* Ca2Cu3AlGe4 (P-4m2), Ga substituting for Ge (site 2 of 3), 12.5% Ga: DFT (r2SCAN) length of lattice vector a 4.037 Å, c-axis lattice parameter 10.82 Å, ⟨d⟩ from the doped site to its 4 NNs 2.503 Å, relative change in volume per atom -0.225 %
* SnGeS2 (P21/c, No. 14): r2SCAN+rVV10 length of lattice vector a 7.546 Å, lattice parameter b 4.453 Å, c-axis lattice parameter 10.88 Å, mass density 4.644 g/cm3, nearest-neighbor distance averaged over all atoms 2.477 Å, β angle of the conventional unit cell 90.95 °
* Sr4PtAg (P4/mmm, No. 123): DFT (r2SCAN) length of lattice vector a 5.341 Å, c-axis lattice parameter 7.624 Å
* Sn3PtS5Se3 (Pm, No. 6), P_S defect (site 1 of 5), 1 out of 10: r2SCAN+D3(BJ) length of lattice vector a 6.431 Å, lattice parameter b 3.729 Å, c-axis lattice parameter 11.44 Å, ⟨d⟩ from the doped site to its 3 NNs 2.577 Å, relative change in volume per atom -1.957 %
* TlInSb4 (P6/mmm, No. 191): DFT (r2SCAN) length of lattice vector a 5.485 Å, c-axis lattice parameter 6.778 Å
* alpha-GeTe, Fe_Ge defect, 6.25% Fe doping: DFT (r2SCAN) length of lattice vector a 4.178 Å, c-axis lattice parameter 10.98 Å, ⟨d⟩ from the doped site to its 6 NNs 2.953 Å, relative change in volume per atom -1.268 %
* MoSi2-type Au2Al, Mg_Al defect, 1 out of 9: DFT (r2SCAN) length of lattice vector a 3.329 Å, c-axis lattice parameter 8.919 Å, ⟨d⟩ from the doped site to its 14 NNs 2.958 Å, relative change in volume per atom 0.624 %
* C-type Sc2O3, Sn_Sc defect (site 2 of 2), 1 out of 16: hybrid DFT (HSE06) length of lattice vector a 9.870 Å, ⟨d⟩ from the doped site to its 6 NNs 2.213 Å, relative change in volume per atom 1.381 %
* MgCd4HgS6 (Cm, No. 8): hybrid DFT (HSE06) length of lattice vector a 15.28 Å, lattice parameter b 4.152 Å, c-axis lattice parameter 9.844 Å
* SnHg3Se4 (I-42m, No. 121), In_Sn defect, 1 out of 4: DFT (r2SCAN) length of lattice vector a 6.301 Å, c-axis lattice parameter 12.61 Å, ⟨d⟩ from the doped site to its 4 NNs 2.676 Å, relative change in volume per atom -0.835 %
* AmCl3 (P63/m, No. 176): DFT (PBEsol) length of lattice vector a 7.328 Å, c-axis lattice parameter 4.119 Å, mass density 6.058 g/cm3, nearest-neighbor distance averaged over all atoms 2.827 Å, minimum distance between any two atoms 2.827 Å; vs experimental value: a = 7.39, c = 4.234 Å (powder, Debye-Scherrer X-ray diffraction), density = 5.78 g/cm³ (hexagonal, 293 K)
* InSe (Pmmn), Pb substituting for In (6-fold site), 1 in 12: DFT (r2SCAN) length of lattice vector a 4.143 Å, lattice parameter b 14.99 Å, c-axis lattice parameter 5.511 Å, ⟨d⟩ from the doped site to its 6 NNs 3.142 Å, relative change in volume per atom 1.688 %
* Au5Ag6Cu (Immm, No. 71): DFT (r2SCAN) length of lattice vector a 4.013 Å, lattice parameter b 8.328 Å, c-axis lattice parameter 12.16 Å, mass density 13.86 g/cm3, nearest-neighbor distance averaged over all atoms 2.828 Å, minimum distance between any two atoms 2.776 Å
* orthorhombic MgSiN2, Sn_Si defect, 1 out of 8: DFT (r2SCAN) length of lattice vector a 5.358 Å, lattice parameter b 6.497 Å, c-axis lattice parameter 5.046 Å, ⟨d⟩ from the doped site to its 4 NNs 2.020 Å, relative change in volume per atom 3.573 %
* MgPb2Se3 (P-3m1, No. 164): hybrid DFT (HSE06) length of lattice vector a 4.185 Å, c-axis lattice parameter 20.85 Å, mass density 7.095 g/cm3, nearest-neighbor distance averaged over all atoms 2.952 Å, minimum distance between any two atoms 2.813 Å
* hexagonal ZnTe (P63mc, No. 186), Na_Zn defect, 1 out of 18: DFT (r2SCAN) length of lattice vector a 4.332 Å, c-axis lattice parameter 7.147 Å, ⟨d⟩ from the doped site to its 4 NNs 2.884 Å, relative change in volume per atom 1.564 %
* Hf2Au2In (P42/mnm): DFT (r2SCAN) length of lattice vector a 7.545 Å, c-axis lattice parameter 6.986 Å, mass density 14.46 g/cm3, nearest-neighbor distance averaged over all atoms 2.810 Å, average nearest-neighbor distance around Hf (CN = 14) 3.176 Å
* rock-salt GaN (Fm-3m), Cd substituting for Ga, 1 in 27: DFT (PBEsol) length of lattice vector a 4.240 Å, ⟨d⟩ from the doped site to its 6 NNs 2.249 Å, relative change in volume per atom 1.506 %
* Sc4Ag2ZnAl (R-3m, No. 166): DFT (r2SCAN) length of lattice vector a 4.806 Å, c-axis lattice parameter 23.50 Å
* ilmenite-type CdSnO3, Sr_Cd defect, 1 out of 8: DFT (r2SCAN) length of lattice vector a 5.493 Å, c-axis lattice parameter 15.17 Å, ⟨d⟩ from the doped site to its 6 NNs 2.457 Å, relative change in volume per atom 1.621 %
* MgZr2 (C2/m, No. 12), Sc_Zr defect, 1 out of 24: DFT (r2SCAN) length of lattice vector a 5.604 Å, lattice parameter b 3.237 Å, c-axis lattice parameter 8.006 Å, ⟨d⟩ from the doped site to its 12 NNs 3.204 Å, relative change in volume per atom 0.089 %
* Ga2Al4N3As3 (P3m1): DFT (r2SCAN) length of lattice vector a 3.561 Å, c-axis lattice parameter 17.71 Å
* V2Ti2MoC5 (R3m, No. 160): DFT (r2SCAN) length of lattice vector a 3.006 Å, c-axis lattice parameter 37.00 Å
* Cu2NiSnO4 (P2/m, No. 10), Cd_Cu defect (site 1 of 2), 1 out of 8: DFT (r2SCAN) length of lattice vector a 5.353 Å, lattice parameter b 3.158 Å, c-axis lattice parameter 6.116 Å, ⟨d⟩ from the doped site to its 2 NNs 2.085 Å, relative change in volume per atom 2.149 %